Calculated properties

Task: estimate the r2SCAN+rVV10 result for orthorhombic tantalum cobalt selenide TaCoSe5 in #63.
Answer: volume per atom 20.8 A^3/atom

Task: estimate the N12 result for orthorhombic gold indium antimonide Au3InSb2 in #63 (uniaxially strained by +2% along [100]).
Answer: volume per atom 23.1 A^3/atom

Q: What does rVV10 give for monoclinic C4H10Cl2N10Zn in #15 (+2.4% (001) biaxial strain)?
A: The volume per atom is 11.2 A^3/atom.
In the lab, unstrained C4H10Cl2N10Zn (C2/c) shows a volume of 11.06 Å³/atom (120 K, diffraction).

Task: estimate the r2SCAN result for trigonal PbHg2STe2 in #156.
Answer: volume per atom 33.8 A^3/atom

Task: estimate the SevenNet-0 (machine-learned potential) result for Sc4ZrO in C2/c (+3% uniaxial strain along [100]).
Answer: volume per atom 19.4 A^3/atom

Task: estimate the r2SCAN result for TaMoN in P4/nmm (at 3 GPa).
Answer: volume per atom 12.3 A^3/atom
In the lab, TaMoN (P4/nmm) at ambient pressure shows a volume of 12.34 Å³/atom (diffraction).

Q: What does HSE06 give for orthorhombic intermetallic HfIrAu in #63?
A: The volume per atom is 17.7 A^3/atom.

Task: estimate the PET-OMAD-S (machine-learned potential) result for CsCl-type CsBr in Pm-3m.
Answer: volume per atom 38.1 A^3/atom

Task: estimate the PET-OMat-S (machine-learned potential) result for trigonal strontium yttrium molybdenum oxide Sr3Y2MoO9 in #164.
Answer: volume per atom 15.2 A^3/atom

Q: What does PET-OMAD-S+D3(BJ) (machine-learned potential) give for triclinic C6H8N10O10 in #2?
A: The volume per atom is 9.9 A^3/atom.
Measurements on it find a volume of 10.11 Å³/atom (173 K, diffraction).

Q: What does PBEsol give for NbRh4Al in F-43m?
A: The volume per atom is 15.0 A^3/atom.

Q: What does rev-vdW-DF2 give for monoclinic GaSbSe in #8 (under 2 GPa pressure)?
A: The volume per atom is 27.5 A^3/atom.